Crystal & Space group & System & Functional & Remark & Result & lab value \\
\hline
AuLiZn2 & Fm-3m & neutral Au-on-Li antisite, 32-atom cell & DFT-PBEsol & - & density of states within about 0.4 eV of the Fermi level 0.257 states/eV per atom & - \\
In3PAsSb & P3m1 & - & DFT-PBEsol & - & lattice constant a 4.355 Å; lattice constant c 10.71 Å; density 5.402 g/cm³; mean distance to the nearest neighbour 2.626 Å; shortest distance between two atoms 2.543 Å & - \\
rock-salt BaTe & Fm-3m & - & DFT-PBEsol & - & lattice constant a 6.954 Å; density 5.234 g/cm³; mean distance to the nearest neighbour 3.477 Å; shortest distance between two atoms 3.477 Å & a = 7 Å (cF8), density = 5.13 g/cm³ (298 K) \\
Al2InN3 & - & (11-20) film, ~10 Å thick, indexed on the ordered crystal's axes, outermost In replaced by Y & DFT-r2SCAN & - & electron affinity 2.21 eV & - \\
Pd2GeSi & P21/m & (001) surface, 18.9 Å film & DFT-PBE & - & work function 4.46 eV & - \\
anatase TiO2 & I41/amd & (100) surface, 5.7 Å film & HSEsol & - & computed band gap 3.63 eV & bulk TiO2 (anatase, I41/amd): band gap = 3.2 eV \\
LiGaS2 & Pna21 & (100) surface, 9.8 Å film & PBE0@PBE & - & computed band gap 4.38 eV & bulk LiGaS2 (orthorhombic Pna21): band gap = 4.15 eV (single crystal, optical absorption) \\
Sn4Pb2S3Se3 & No. 6 & - & DFT-r2SCAN & - & lattice constant a 7.488 Å; lattice constant b 4.198 Å; lattice constant c 10.80 Å & - \\
InAlAsSb & Pm & - & DFT-PBE & - & lattice constant a 7.593 Å; lattice constant b 4.374 Å; lattice constant c 7.600 Å; density 4.726 g/cm³; mean distance to the nearest neighbour 2.607 Å; β of the conventional cell 109.6 ° & - \\
C15 Fe2Hf & No. 227 & Co_{Fe}, on 1 of 16 sublattice sites & DFT-r2SCAN & - & density of states within about 0.4 eV of the Fermi level 0.498 states/eV per atom; spin polarisation near the Fermi level -7.16 %; net spin moment of the cell 28.7 μB; largest spin moment on one atom 2.447 μB & - \\
lanthanum yttrium oxide & No. 156 & V_{O}^× (3-fold site), 30-atom supercell, referenced to the pure elements & SevenNet-l3i5+D3(BJ) (machine-learned potential) & - & formation energy 6.68 eV & - \\
MgSnBi2 & R3m & (11-20) surface, 9.7 Å film & revPBE & - & ionization energy 4.18 eV & - \\
ordered Cd0.5Zn0.5Se (11-20) & No. 156 & thickness t = 4.2 Å & HSE06@PBE & - & computed smallest direct gap 3.219 eV & bulk Cd0.5Zn0.5Se (alloy, F-43m): band gap = 2.1 eV (experimental value quoted from Adachi's 2009 compilation) \\
CoAl3 & No. 221 & - & DFT-PBEsol & - & bulk modulus 135 GPa & - \\
Zn5CaO6 & No. 156 & V_{Zn}^× (site 4 of 5), 36-atom supercell, referenced to the pure elements & r²SCAN+D3(BJ)-ATM & doubtful: it includes the strain energy of another functional's geometry & formation energy 6.08 eV & - \\
GaTlZnO4 (11-20) & No. 160 & thickness t = 5.1 Å & DFT-PBEsol & - & electron affinity 5.18 eV & - \\
VTa2C3 & No. 164 & - & MACE-MPA-0 (machine-learned potential) & - & formation energy -0.55 eV per atom & - \\
molybdenum phosphide (11-20) & No. 187 & thickness t = 4.9 Å & DFT-PBE & doubtful & density of states within about 0.2 eV of the Fermi level 0.399 states/eV per atom & - \\
hafnium digermanide (001) & No. 63 & thickness t = 5.6 Å & DFT (LDA) & - & density of states within about 0.2 eV of the Fermi level 0.497 states/eV per atom & - \\
TaTiO4 & No. 14 & - & DFT-r2SCAN & - & density of states within about 0.4 eV of the Fermi level 0.314 states/eV per atom; spin polarisation near the Fermi level 72.70 %; largest spin moment on one atom 0.586 μB & - \\
tungsten mononitride & No. 186 & V_{N}^×, 36-atom simulation cell & DFT-PBEsol & - & mean outward shift of the defect site's first shell of neighbours -0.114 Å; largest shift of a host atom 0.194 Å & - \\
WGeSi & No. 65 & V_{W}^× (next to 4 Ge and 6 Si), 36-atom supercell, referenced to the pure elements & DFT-PBEsol & - & formation energy 2.37 eV & - \\
yttrium fluoride (10-10) & No. 164 & thickness t = 13.6 Å & PET-OMAD-S (machine-learned potential) & - & surface energy 0.38 J/m² & - \\
In6SbAs2P3 (10-10) & No. 157 & thickness t = 6.5 Å & revPBE+D3(BJ) & - & ionization energy 5.00 eV & - \\
phenacite-type germanium nitride (0001) & - & thickness t = 6.2 Å & WC & doubtful: it includes the strain energy of another functional's geometry & surface energy 2.03 J/m² & - \\
TiZrN (100) & No. 31 & thickness t = 6.3 Å & DFT-PBE & - & density of states within about 0.2 eV of the Fermi level 0.997 states/eV per atom & - \\
Si5C & No. 12 & V_{Si}^× (site 3 of 5), 24-site supercell, μ_C at the C-rich limit & DFT-PBEsol & doubtful: it includes the strain energy of another functional's geometry & formation energy 2.83 eV & - \\
ordered Zr0.25Ti0.75Li & No. 107 & - & PW91 & - & bulk modulus 35 GPa & - \\
Al4PBi2Sb & No. 156 & V_{Sb}^×, 32-atom supercell, referenced to the pure elements & PBE+D3(BJ) & doubtful: it includes the strain energy of another functional's geometry & formation energy 2.85 eV & - \\
fcc silver (110) & - & thickness t = 4.4 Å & DFT-PBEsol & - & density of states within about 0.2 eV of the Fermi level 0.316 states/eV per atom & - \\
ordered AlP0.5As0.5 (11-20) & No. 160 & thickness t = 7.9 Å & HSE06@PBE & - & ionization energy 5.95 eV & - \\
MoSiC2 & P63mc & P substituting for C (3-fold site), 6.25% P & DFT-PBE & - & density of states within about 0.4 eV of the Fermi level 0.456 states/eV per atom & - \\